crystal; space group; system; theory; remark; result; experiment
tetragonal ClNdTe; P4/nmm, no. 129; -; DFT-PBE; 4f levels left out; calculated bandgap energy 0.43 eV; -
hexagonal LaNiSb; P6₃/mmc, no. 194; no spin; DFT-r2SCAN; -; cell volume per atom 23.8 A^3/atom; -
orthorhombic BeEuH₄; Cmcm, no. 63; -; DFT-PBE; -; formation energy from the elements -0.37 eV per atom; -
Tl6AsCl3; R-3c; -; r2SCAN+rVV10; -; formation energy from the elements -0.61 eV per atom; -
hexagonal B₂Ni₃U; P6/mmm, no. 191; -; DFT-r2SCAN; -; calculated bandgap energy 0.00 eV; -
monoclinic CoRhSi₂; P2₁, no. 4; -; DFT-r2SCAN; -; formation energy from the elements -0.59 eV per atom; -
tetragonal CrKSe₂; I4̄2d, no. 122; -; DFT-r2SCAN; -; net magnetic moment μ 0.75 μB per atom; CrKSe2 (R-3m): saturation moment per atom = 0.6825 μB (in a saturating field, 2 K, vibrating-sample magnetometry)
triclinic O₁₂Th₃Y₄; P1, no. 1; -; DFT-r2SCAN; -; "density 7.17 g/cm^3; E_coh per atom 7.55 eV per atom"; -
monoclinic BaH₂O₂; P2₁, no. 4; -; r2SCAN+rVV10; -; net magnetic moment μ 0.00 μB per atom; -
tetragonal EuGeLi₂Se₄; I4̄2m, no. 121; -; DFT-r2SCAN; -; "density 4.85 g/cm^3; signed distance to the hull of all other phases (positive above) -11 meV atom⁻¹; E_coh per atom 3.70 eV per atom"; -
hexagonal Li₃Mg₂Sn; P6₃/mmc, no. 194; -; DFT-PBE; -; "density 2.63 g/cm^3; signed distance to the hull of all other phases (positive above) 58 meV atom⁻¹; E_coh per atom 2.05 eV per atom; DOS(EF) 0.31 per eV per atom"; -
cubic Be₅Co; F4̄3m, no. 216; -; DFT-r2SCAN; the magnetic order is undecided; net magnetic moment μ 0.02 μB per atom; -